A 2D form of SnPtSe4 was studied in HSE06 hybrid DFT, where its calculated energy gap equals 1.59 eV.
MoReS2Se2 (P-6m2) ((0001) in-plane biaxial strain of +0.5%) was studied in r2SCAN+D3(BJ), where its strain perpendicular to the (0001) plane equals -0.432 %.
Within GGA-PBE, InGaP2 (Pmn21) (-2.25% biaxial strain in the (001) plane) (remark: without LO-TO splitting) is found to have a maximum zone-center phonon frequency (no LO-TO splitting) of 363 cm⁻¹. As measured, unstrained InGaP2 (alloy, F-43m) has a highest zone-centre phonon of 372 cm⁻¹ (infrared transmission).
CoFe2Pt (P4/mmm) (on the lattice of RuFe2Pt) was studied in GGA-PBEsol, where its magnetic moment per atom equals 0.00 μB/atom.
RuIn3 (P42/mnm) (+3% strain along the [001] axis, no transverse cell relaxation) was studied in GGA-PBEsol, where its strain energy per atom equals 7.203 meV/atom and its uniaxial stress (tension positive) equals 3.475 GPa.
Within HSE06@PBE, polar orthorhombic ZrO2 (+2% (001) biaxial strain, out-of-plane dimension fixed) is found to have a calculated energy gap of 5.85 eV. Experiment gives unstrained ZrO2 (phase not stated) a band gap of 5.6 eV (nominal reported gap).
cubic perovskite MgSnO3 was studied in optB88-vdW, where its volume per atom equals 13.1 Å³ per atom.
Within r2SCAN meta-GGA, Zr2NbHfSi4 (Pm) is found to have a volume per atom of 16.8 Å³ per atom.